Computed values

TaNi7 [Fm-3m], +3% uniaxial strain along [110] by r²SCAN (remark: doubtful) => volume 11.5 Å³/atom
orthorhombic Mn-Os compound Mn₅Os [Amm2] by r²SCAN => volume 11.1 Å³/atom
Ni4Ru3Al [Pmmm], +0.75% biaxial strain in the (001) plane by GGA-PBEsol => volume 12.0 Å³/atom
Ta2VWN4 [P3m1], -1.2% biaxial strain in the (0001) plane by GGA-PBEsol => volume 9.7 Å³/atom
tetragonal Co-Ni-Ga compound Co₂NiGa₃ [P4/mmm], -0.5% biaxial strain in the (001) plane by OFR2 => volume 11.5 Å³/atom
rhombohedral Ti-Mo compound Ti₇Mo₆ [R3̄m], +0.75% biaxial strain in the (0001) plane by EAM (force field) => volume 18.0 Å³/atom
orthorhombic Hf-Zr-In compound HfZr₆In [Amm2], +1.6% uniaxial strain along [001] by PET-OMat-S (machine-learned potential) => volume 23.0 Å³/atom
rhombohedral Mo-Ni compound MoNi₃ [R3̄m] by GGA-PBEsol => volume 11.8 Å³/atom [experiment: MoNi3 (Pmmn): volume 11.90 Å³/atom (diffraction)]
Ag2ZnSiS2Se2 [C2] by PET-MAD-S 1.6 (machine-learned potential) => volume 22.3 Å³/atom
Ag3BiSe4 [Pc] by GGA-PBEsol => volume 27.1 Å³/atom
rhombohedral Ge13 Sn3 [R3m] by GGA-PBEsol => volume 25.0 Å³/atom
C6H11NSe5 [P1], at 4 GPa by CHGNet 0.3.0+D3(BJ) (machine-learned potential) => volume 10.0 Å³/atom
Y4InS3 [I4/mmm] by vdW-DF3-opt1 => volume 22.7 Å³/atom
cubic Sc-Sn compound Sc₃Sn [Pm3̄m] by GGA-PBEsol => volume 21.9 Å³/atom
trigonal Al1 In3 N1 P3 [P3m1] by GGA-PBEsol => volume 21.5 Å³/atom
monoclinic Ag1 Al1 Mo8 Nb4 Ti2 [C2/m], -0.8% uniaxial strain along [100] by MACE-MPA-0 (machine-learned potential) => volume 16.5 Å³/atom